DFT results

KNbO3 (Amm2) / GGA-PBE / mean electronic relative permittivity 5.493 [expt.: electronic permittivity = 4.69]
O1-nickel dioxide (P-3m1, no. 164), (0001) plane strained biaxially by -1% / PBE+D3(BJ) (remark: doubtful) / mean electronic relative permittivity 12.54
hexagonal LiRuN (P6_3mc, no. 186) / GGA-PBE (remark: doubtful) / mean electronic relative permittivity 21.69 / long-wavelength refractive index (mean over directions) 4.657
rhombohedral Cu2Se (cuprous selenide) (R-3m, no. 166), at the lattice parameters of Cu2S / GGA-PBEsol (remark: doubtful) / mean electronic relative permittivity 15.39 [expt.: unstrained Cu2Se (α, Fm-3m): electronic permittivity = 11.6]
orthorhombic B3NP2 (Imm2, no. 44), (100) plane strained biaxially by +1% / GGA-PBEsol (remark: doubtful) / mean electronic relative permittivity 8.666 / long-wavelength refractive index (mean over directions) 2.944
AlBNP (P3m1) / GGA-PBEsol (remark: doubtful) / mean electronic relative permittivity 7.493 / long-wavelength refractive index (mean over directions) 2.737
beta-silicon nitride / BLYP / mean electronic relative permittivity 4.140 [expt.: electronic permittivity = 4]
wurtzite ZnSe (P63mc), +1.5% biaxial strain in the (0001) plane / GGA-PBEsol (remark: doubtful) / mean electronic relative permittivity 7.297 / long-wavelength refractive index (mean over directions) 2.701 [expt.: unstrained ZnSe (F-43m): electronic permittivity = 5.7, refractive index = 2.4 (mean value)]
GaAs (P63mc), on the lattice of GaP / GGA-PBEsol (remark: doubtful) / mean electronic relative permittivity 11.54 / long-wavelength refractive index (mean over directions) 3.398 [expt.: unstrained GaAs (F-43m): electronic permittivity = 10.9 (300 K), refractive index = 3.3 (298 K)]
BaSrF4 (P4/nmm) / GGA-PBE / mean electronic relative permittivity 2.328 / long-wavelength refractive index (mean over directions) 1.526 / birefringence (extraordinary less ordinary index) 0.002
portlandite CaH2O2, (0001) plane strained biaxially by +3% / DFT-LDA / mean electronic relative permittivity 2.777 / long-wavelength refractive index (mean over directions) 1.666 / birefringence (extraordinary less ordinary index) -0.091 [expt.: unstrained CaH2O2 (P-3m1): refractive index = 1.574 (at 589 nm); unstrained CaH2O2 (portlandite, P-3m1): size of the birefringence = 0.029 (optically negative)]
GeTiO4 (Cmmm) / GGA-PBE (remark: doubtful) / mean electronic relative permittivity 6.029 / long-wavelength refractive index (mean over directions) 2.455
trigonal AlBN2 (P3m1, no. 156), (0001) biaxial strain, ε∥ = -3.6%, ε⊥ = 0 / PW91 / mean electronic relative permittivity 4.865
cubic MgO (magnesia) (Fm-3m, no. 225) / GGA-PBEsol / mean electronic relative permittivity 3.272 / long-wavelength refractive index (mean over directions) 1.809 / birefringence (extraordinary less ordinary index) 0.000 [expt.: electronic permittivity = 2.95 (rocksalt, single crystal, 295 K, infrared reflectance), refractive index = 1.735 (periclase, at 589 nm)]
orthorhombic GeZr2O6 (Immm, no. 71) / DFT-LDA (remark: doubtful) / mean electronic relative permittivity 6.541 / long-wavelength refractive index (mean over directions) 2.558
hexagonal NaSnP (P6_3mc, no. 186), (10-10) plane strained biaxially by +1% / GGA-PBE (remark: doubtful) / mean electronic relative permittivity 10.54 / long-wavelength refractive index (mean over directions) 3.246